DFT results

Q: What does DFT (PBEsol) give for Ga2BaAs2 (R-3m, No. 166)?
A: The volume is 25.5 Å³/atom.
Experimentally, Ga2BaAs2 (P21/c) has a volume of 25.62 Å³/atom (200 K, diffraction).

Task: estimate the MN15-L result for palladium silicide (Pd2Si) (P4/nmm, No. 129).
Answer: density of states within about 0.2 eV of the Fermi level 0.124 states/eV per atom

Q: What does HISS give for YNaSSe (R3m, No. 160)?
A: The bulk modulus is 46 GPa.

Task: estimate the r2SCAN+D4 result for silver thiophosphate (Ag3PS4) (I-42m, No. 121) (remark: doubtful: it includes the strain energy of another functional's geometry).
Answer: energy of formation -0.30 eV/atom

Task: estimate the DFT (PBEsol) result for AuCs5Br4 (I4/mmm, No. 139) (remark: without LO-TO splitting).
Answer: top optical phonon 91 cm-1

Q: What does r2SCAN meta-GGA give for CuHg2AlS4 (I-4)?
A: The elastic constant C33 is 86.13 GPa, the elastic constant C44 is 33.35 GPa, the Poisson's ratio (Hill average) is 0.349, the longitudinal speed of sound in a polycrystal is 4.181 km/s, the transverse speed of sound in a polycrystal is 2.015 km/s and the elastic Debye temperature is 241.2 K.

Task: estimate the HSE06 hybrid DFT result for ScPt2Zn (P4/mmm).
Answer: lowest optical phonon at the zone centre (negative if imaginary) 101.8 cm⁻¹

Q: What does DFT (PBEsol) give for TiIrCu4 (F-43m)?
A: The bulk modulus is 206 GPa.

Task: estimate the r2SCAN+rVV10 result for HgCd2S3 (P6_3mc, No. 186).
Answer: volume 25.2 Å³/atom

Task: estimate the r2SCAN meta-GGA result for Rb4BeP2 (R-3m).
Answer: mean electronic relative permittivity 4.051 and long-wavelength refractive index (mean over directions) 2.013

Q: What does DFT (PBEsol) give for In6TiHfSc4 (I4/mmm, No. 139) (remark: doubtful: two programs disagree under PBEsol)?
A: The net moment is 0.14 μB/atom.

Task: estimate the r2SCAN+D3(BJ) result for selenium dioxide (SeO2) (Aea2, No. 41).
Answer: density 3.812 g/cm³, mean distance to the nearest neighbour 1.624 Å, lattice constant b 5.667 Å and mean distance from the Se site to its 2 nearest neighbours 1.624 Å
Measurements on SeO2 (selenolite, P42/mbc) find a density of 4.16 g/cm³ (calculated from X-ray cell).